tetragonal IrScSi3 in I4mm, #107, in the YIrSi3 lattice / r2SCAN meta-GGA (remark: without LO-TO splitting) / highest phonon wavenumber at q = 0 (without LO–TO splitting): 429 1/cm
tetragonal AgCsPo in P4/nmm, #129, under biaxial strain of +3% in the (001) plane, other dimensions fixed / CAM-B3LYP+SOC (remark: without LO-TO splitting) / highest phonon wavenumber at q = 0 (without LO–TO splitting): 76 1/cm
AlNbO4 in Cmmm / GGA-PBEsol (remark: without LO-TO splitting) / highest phonon wavenumber at q = 0 (without LO–TO splitting): 819 1/cm
cubic Co3Si in Pm-3m, #221, under biaxial strain of -0.75% in the (111) plane / r2SCAN meta-GGA (remark: without LO-TO splitting) / highest phonon wavenumber at q = 0 (without LO–TO splitting): 330 1/cm
L12 Rh3Ta / rVV10 (remark: without LO-TO splitting) / highest phonon wavenumber at q = 0 (without LO–TO splitting): 219 1/cm
Ta2Pb in I4/mmm / SOGGA (remark: without LO-TO splitting) / highest phonon wavenumber at q = 0 (without LO–TO splitting): 165 1/cm
trigonal PbK2Cl6 in P-3m1, #164 / HISS+SOC (remark: without LO-TO splitting) / highest phonon wavenumber at q = 0 (without LO–TO splitting): 301 1/cm
monoclinic N2SeS2O2 in C2/c, #15 / PET-OMat-S+D3(BJ) (machine-learned potential) (remark: without LO-TO splitting) / highest phonon wavenumber at q = 0 (without LO–TO splitting): 1124 1/cm
tetragonal Al3CoAg2 in P4/mmm, #123, in the Ir2CoAl3 lattice / PET-OMat-S (machine-learned potential) (remark: without LO-TO splitting) / highest phonon wavenumber at q = 0 (without LO–TO splitting): 449 1/cm
orthorhombic MoNb5 in Cmmm, #65 / HSE06 hybrid DFT (remark: without LO-TO splitting) / highest phonon wavenumber at q = 0 (without LO–TO splitting): 245 1/cm
trigonal ZnS in P3m1, #156, under biaxial strain of +1.6% in the (0001) plane / r2SCAN meta-GGA (remark: without LO-TO splitting) / highest phonon wavenumber at q = 0 (without LO–TO splitting): 336 1/cm; vs experiment: unstrained ZnS (F-43m): highest zone-centre phonon 278 cm⁻¹ (at 16 K, by Raman scattering)
GaP in Pa-3 / GGA-PBEsol (remark: without LO-TO splitting) / highest phonon wavenumber at q = 0 (without LO–TO splitting): 370 1/cm; vs experiment: GaP (F-43m): highest zone-centre phonon 364.2 cm⁻¹ (far-infrared ellipsometry)
cubic AlZnMgCa in F-43m, #216, pressurized to 1.5 GPa / HISS+SOC (remark: without LO-TO splitting) / highest phonon wavenumber at q = 0 (without LO–TO splitting): 270 1/cm
monoclinic WK2O2F4 in C2/m, #12 / r2SCAN meta-GGA (remark: without LO-TO splitting) / highest phonon wavenumber at q = 0 (without LO–TO splitting): 874 1/cm
rhombohedral Pb3ZnS3Se in R3m, #160 / PET-MAD-S 1.6 (machine-learned potential) (remark: without LO-TO splitting) / highest phonon wavenumber at q = 0 (without LO–TO splitting): 256 1/cm
tetragonal SnGa2CdAs4 in I-42m, #121 / r2SCAN meta-GGA (remark: without LO-TO splitting) / highest phonon wavenumber at q = 0 (without LO–TO splitting): 244 1/cm